* C5H4N2O3Te2 [P-1, triclinic], at 2 GPa: HSEsol calculated smallest direct gap 2.585 eV
* Ta2O5 [Pnma, orthorhombic]: LC-ωPBE calculated smallest direct gap 9.723 eV, median energy of the optical transitions 15.47 eV; vs expt.: Ta2O5 (Amm2): band gap 4.0 eV (powder, diffuse reflectance)
* LaBiAl2O6 [P-3m1, trigonal], lattice parameters set to LaYAl2O6 values: PBEsol calculated smallest direct gap 2.593 eV
* PbSb2O6 [P-31m, trigonal]: LDA calculated smallest direct gap 2.278 eV
* CO2 [R-3c, rhombohedral], at 1 GPa: DSH calculated smallest direct gap 12.17 eV
* Pb3ZnSTe3 [R3m]: r²SCAN calculated smallest direct gap 1.532 eV
* Ti3Pt2NiGe3 [P3m1, trigonal]: HSE06 calculated smallest direct gap 1.739 eV, hole mass (harmonic mean over directions) 0.696 m_e
* Na3Sc3Ga2N6 [P-6], +0.8% biaxial strain in the (0001) plane: HSE06 calculated smallest direct gap 1.043 eV